[r2SCAN shifted to the HSE06 gap] SnPbLi4O6 in C2, no. 5: n∞ = 1.93, high-frequency dielectric constant = 3.74, n(589 nm) = 1.98, long-wavelength birefringence = 0.048, optical birefringence at 589 nm = 0.051, Abbe's number = 26
[r2SCAN shifted to the HSE06 gap + spin-orbit coupling] CaYbBr4 in Cmmm: n∞ = 1.76, high-frequency dielectric constant = 3.11, n(589 nm) = 1.81, long-wavelength birefringence = 0.044, optical birefringence at 589 nm = 0.061, Abbe's number = 14
[r2SCAN+rVV10 shifted to the HSE06 gap] C8H12N2O4S2Zn in P21, no. 4: n∞ = 1.72, high-frequency dielectric constant = 2.95, n(589 nm) = 1.74, long-wavelength birefringence = 0.071, optical birefringence at 589 nm = 0.075, Abbe's number = 48
[r2SCAN shifted to the HSE06 gap] PdAgF6 in P-1, no. 2: n∞ = 2.08, high-frequency dielectric constant = 4.32, n(589 nm) = 2.35, long-wavelength birefringence = 0.212, optical birefringence at 589 nm = 0.345, direct absorption onset at α = 1 μm⁻¹ = 2.22 eV
[r2SCAN+rVV10 shifted to the HSE06 gap] PtNaCsAs2 in Cmcm, no. 63: n∞ = 3.18, high-frequency dielectric constant = 10.1, n(589 nm) = 4.32, long-wavelength birefringence = 0.694, optical birefringence at 589 nm = 0.720, direct absorption onset at α = 1 μm⁻¹ = 1.31 eV
[r2SCAN+rVV10 shifted to the HSE06 gap] C13H10O5 in P-1: n∞ = 1.74, high-frequency dielectric constant = 3.04, n(589 nm) = 1.79, long-wavelength birefringence = 0.320, optical birefringence at 589 nm = 0.366, Abbe's number = 22
[r2SCAN+U shifted to the HSE06 gap] NaYMnWO6 in P21: n∞ = 2.12, high-frequency dielectric constant = 4.48, n(589 nm) = 2.20, long-wavelength birefringence = 0.075, optical birefringence at 589 nm = 0.103, Abbe's number = 16
[r2SCAN shifted to the HSE06 gap] CsAlTiO4 in Imm2: n∞ = 1.69, high-frequency dielectric constant = 2.85, n(589 nm) = 1.71, long-wavelength birefringence = 0.024, optical birefringence at 589 nm = 0.026, Abbe's number = 42; vs experiment: CsAlTiO4 (alloy, Imma): refractive index = 1.725 (at 589 nm, middle principal value, immersion)
[r2SCAN shifted to the HSE06 gap] KLaMo2O8 in P-3m1: n∞ = 1.79, high-frequency dielectric constant = 3.21, n(589 nm) = 1.83, long-wavelength birefringence = 0.051, optical birefringence at 589 nm = 0.052, Abbe's number = 30
[r2SCAN shifted to the HSE06 gap] Bi2NiFeHf2 in I-42d, no. 122: n∞ = 4.41, high-frequency dielectric constant = 19.5, n(589 nm) = 5.38, long-wavelength birefringence = 0.040, optical birefringence at 589 nm = 0.362, direct absorption onset at α = 1 μm⁻¹ = 1.52 eV
[r2SCAN+rVV10 shifted to the HSE06 gap] C15H30O4 in P1: n∞ = 1.59, high-frequency dielectric constant = 2.54, n(589 nm) = 1.61, long-wavelength birefringence = 0.016, optical birefringence at 589 nm = 0.016, Abbe's number = 74
[r2SCAN shifted to the HSE06 gap] MoNaKO2F4 in P4/nmm, no. 129: n∞ = 1.66, high-frequency dielectric constant = 2.77, n(589 nm) = 1.70, long-wavelength birefringence = 0.420, optical birefringence at 589 nm = 0.477, Abbe's number = 23